Computed values

When LiYPtSn [F-43m] is calculated with GGA-PBEsol, the hole effective mass (harmonic mean over directions) is 0.267 m_0, the arithmetic mean of the Voigt and Reuss shear moduli is 57.20 GPa, the VRH Young's modulus is 145.3 GPa, the elastic stiffness coefficient c11 is 155.5 GPa and the elastic stiffness coefficient c12 is 79.96 GPa. When TiMo5 [Cmmm] (on the lattice of VMo5) is calculated with HSE06 hybrid DFT, the theoretical E_gap is 0.0 eV. We ran MACE-MPA-0 (machine-learned potential) on CsRbK2Cd4As4 [C2/m] (+2.4% uniaxial strain along [001], other dimensions held) (remark: without LO-TO splitting) and found that its highest phonon wavenumber at q = 0 (without LO–TO splitting) is 179 cm-1. When Ti4TaCu3 [P4/mmm, #123] is calculated with BLYP, the density of states within about 0.2 eV of the Fermi energy is 1.361 states/eV per atom. We ran optB88-vdW on Ti3Cu [I4/mmm, #139] (remark: doubtful: it includes the strain energy of another functional's geometry) and found that its formation energy from the elements is 0.0 eV/atom. We ran PET-MAD-S 1.6+D3(BJ) (machine-learned potential) on plattnerite (PbO2) (+0.5% biaxial strain in the (110) plane) and found that its mean atomic volume is 14 Å³ per atom. In the lab, unstrained PbO2 (P42/mnm) shows a volume of 13.87 Å³/atom (diffraction). When BeZnS2 [P-4m2] is calculated with GGA-PBEsol, the elastic stiffness coefficient c13 is 67.51 GPa, the elastic stiffness coefficient c33 is 133.6 GPa, the elastic stiffness coefficient c44 is 60.65 GPa, the Poisson's ratio νH in the Hill approximation is 0.275, the longitudinal acoustic velocity (polycrystalline average) is 6.580 km/s and the transverse sound velocity vt of the polycrystalline aggregate is 3.667 km/s. We ran r2SCAN meta-GGA on K2TeSe3 [Cc] (remark: doubtful: it relaxed to a cell whose proportions differ from the given one's by over 8%) and found that its transverse sound velocity vt of the polycrystalline aggregate is 1.434 km/s and its Debye characteristic temperature from elastic data is 144.7 K. When Au4Ag2ZnCd [I4/mmm] is calculated with HSE06 hybrid DFT, the mean atomic volume is 18 Å³ per atom. When Sc2Rh4ZnGa [P4/mmm] is calculated with GGA-PBEsol (remark: without LO-TO splitting), the highest phonon wavenumber at q = 0 (without LO–TO splitting) is 300 cm-1. When AlBNAs [Amm2, #38] is calculated with r2SCAN+D3(BJ), the cell length a is 3.286 angstrom, the cell length b is 3.967 angstrom, the unit-cell parameter c is 9.860 angstrom, the calculated density is 3.275 g/cc and the mean nearest-neighbour (NN) spacing is 1.664 angstrom. When SrCaCd2Sn2 [P3m1, #156] is calculated with PET-OMAD-S (machine-learned potential), the formation energy from the elements is -0.6 eV/atom. We ran PET-OMat-S+D3(BJ) (machine-learned potential) on K2Li4LaAcAs4 [C2/m] (-0.5% biaxial strain in the (001) plane) and found that its mean atomic volume is 23 Å³ per atom. When Be2ZnCd3Te6 [P1] is calculated with HSE06 hybrid DFT, the theoretical E_gap is 2.3 eV. When Sc2Co3Ga [R-3m, #166] is calculated with WC, the density of states within about 0.2 eV of the Fermi energy is 1.200 states/eV per atom. We ran GGA-PBEsol on BeGePAs [I2_12_12_1, #24] and found that its formation energy from the elements is -0.2 eV/atom.